## rhombohedral Fe2O3 [R-3c], (0001) face, 6.6-Å-thick slab
DFT-LDA results
remark: doubtful: it includes the strain energy of another functional's geometry
surface formation energy: 1.76 J m⁻²
experiment: Fe2O3 (R-3c): mean surface energy = 1.35 J/m² (300 K)

## MgAgAs-type SnAuSc, (110) face, 6.9-Å-thick slab
DFT (PBE) results
work function Φ: 4.34 eV

## Sn2Pb2Se5S, sheet
SevenNet-0 (machine-learned potential) results
remark: doubtful: it includes the strain energy of another functional's geometry
E_form: -0.38 eV per atom

## monoclinic TiSc2SiO7 [Cm], (010) face, 4.3-Å-thick slab
HSE03 results
calculated bandgap energy: 4.63 eV

## Ti, (10-10) film, about 11 Å thick
DFT (PBE) results
electronic density of states near the Fermi level (within about 0.2 eV): 1.333 states/eV per atom

## Ta3Nb2C5 [Cm]
DFT (PBEsol) results
electronic density of states near the Fermi level (within about 0.4 eV): 0.741 states/eV per atom

## monoclinic Al3Ga2ScN6 [C2/m]
r2SCAN meta-GGA results
E_form: -1.10 eV per atom

## trigonal ZnMgO2 [P3m1], (11-20) face, 9.9-Å-thick slab
HSE06 hybrid DFT results
EA: 3.25 eV

## orthorhombic FeB [Cmcm], (001) face, 8.9-Å-thick slab
r2SCAN meta-GGA results
electronic density of states near the Fermi level (within about 0.2 eV): 0.563 states/eV per atom
spin polarisation near the Fermi level: -53.32 %
maximum spin magnetic moment on a single atom: 2.090 μ_B

## monoclinic AlGaAs2 [Cm], V(Al)[0] center (site 1 of 3), simulation box of 36 atoms
r2SCAN meta-GGA results
remark: doubtful: the moment doesn't fit the electron count, so bands are partly filled on this k-mesh
net spin magnetic moment per cell: 1.101 μ_B
maximum spin magnetic moment on a single atom: 0.215 μ_B

## orthorhombic GeSiO4 [Pmn21]
HSE06@PBE results
calculated bandgap energy: 4.85 eV

## Ni [Fm-3m], (001) surface, 8.7 Å film
DFT (PBEsol) results
remark: doubtful
magnetic moment: 0.70 μ_B/atom

## hexagonal WNbS2Se2 [P-6m2]
GFN1-xTB (tight binding) results
electronic density of states near the Fermi level (within about 0.4 eV): 0.578 states/eV per atom

## zinc-blende CdS [F-43m]
DFT (PBE) results
G_Hill: 16.34 GPa
Hill-averaged Young's modulus: 44.49 GPa
elastic modulus C11: 66.41 GPa
elastic modulus C12: 47.35 GPa
elastic modulus C44: 23.44 GPa
VRH Poisson's ratio: 0.362
experiment: CdS (P63mc): Poisson's ratio = 0.364 (isotropic average of measured elastic constants); CdS (hexagonal, P63mc): shear modulus = 15 GPa (293 K, polycrystal average from single-crystal data), Young's modulus = 42 GPa (293 K, polycrystal average from single-crystal data)

## zinc-blende CuCl, (110) face, 7.5-Å-thick slab
PET-OMAD-S+D3(BJ) (machine-learned potential) results
surface formation energy: 0.27 J m⁻²

## SnSiGe2 [R3m]
PBE+D3(BJ) results
remark: doubtful: it includes the strain energy of another functional's geometry
E_form: 0.09 eV per atom

## cubic Ni4TaTi [F-43m], Ni(Ta)[0] center, supercell size: 24 atoms, reference: pure elements
vdW-DF-C09 results
remark: doubtful: it includes the strain energy of another functional's geometry
defect formation enthalpy ΔH_f: 0.06 eV

## monoclinic Y2CaTe2Se2 [P2/m]
DFT (PBEsol) results
lattice parameter a: 7.123 Å
lattice parameter b: 4.237 Å
c-axis lattice parameter: 7.248 Å

## Ru, (0001) face, 8.6-Å-thick slab
WC results
remark: doubtful: it includes the strain energy of another functional's geometry
surface formation energy: 3.03 J m⁻²

## cubic WRbKCl6 [F-43m]
DFT (PBEsol) results
E_form: -1.38 eV per atom

## trigonal GeSiC [P3m1], Si(C)[0] center (next to 1 Ge and 3 Si), supercell size: 24 atoms, reference: pure elements
DFT (PBEsol) results
remark: doubtful
defect formation enthalpy ΔH_f: 0.98 eV

## Bi2Te2S [R3m], sheet, 3 layers
PBE+D3(BJ) results
average distance from each atom to its closest neighbor: 2.973 Å
distance between the outermost atomic planes: 26.85 Å
average layer spacing d_avg: 9.784 Å

## KFe2As2 [I4/mmm]
DFT (PBEsol) results
electronic density of states near the Fermi level (within about 0.2 eV): 0.826 states/eV per atom
spin polarisation near the Fermi level: -63.99 %
maximum spin magnetic moment on a single atom: 0.888 μ_B

## rhombohedral In2PSb [R3m], Pb(In) center (next to 1 P and 3 Sb), site fraction 1/14
DFT (PBEsol) results
remark: doubtful
electronic density of states near the Fermi level (within about 0.4 eV): 0.138 states/eV per atom

## trigonal ZrLi2F6, (10-10) face, 12.9-Å-thick slab
DFT (PBEsol) results
average distance from each atom to its closest neighbor: 1.971 Å
z_max − z_min of the slab's atomic positions: 11.49 Å
shortest nearest-neighbor distance: 1.873 Å

## AlB2-type NbB2, ε_biaxial = +1.2%, strain plane (0001)
DFT-LDA results
electronic density of states near the Fermi level (within about 0.4 eV): 0.328 states/eV per atom

## ScGa2AlO6 [R3], Sn substituting for Ga (site 2 of 2), 1 in 8
DFT (PBEsol) results
lattice parameter a: 5.093 Å
c-axis lattice parameter: 13.56 Å
average distance from the impurity site to the 6 nearest atoms: 2.176 Å
change in cell volume per atom: 3.201 %

## α-PbO, sheet, 1-layer slab
LAK results
calculated bandgap energy: 2.94 eV
experiment: bulk PbO (tetragonal, P4/nmm): band gap = 1.9 eV (indirect)

## trigonal MoHfC [P3m1], V(Hf)[0] center, simulation box of 27 atoms
DFT (PBE) results
average outward relaxation of the first-neighbor shell around the defect: 0.121 Å
largest displacement of a host atom: 0.124 Å

## monoclinic Ta6ZrC7 [C2/m], N(C) center (site 4 of 4), site fraction 1/21
SevenNet-l3i5 (machine-learned potential) results
ΔE_sub: -1.29 eV

## trigonal ZrSSe [P3m1], sheet, 2-layer stack
DFT-LDA results
calculated bandgap energy: 0.42 eV
experiment: bulk ZrSSe (alloy, P-3m1): band gap = 1.32 eV (optical absorption)

## chalcopyrite MgSiAs2
SevenNet-l3i5+D3(BJ) (machine-learned potential) results
mean atomic volume: 23.1 Å3/atom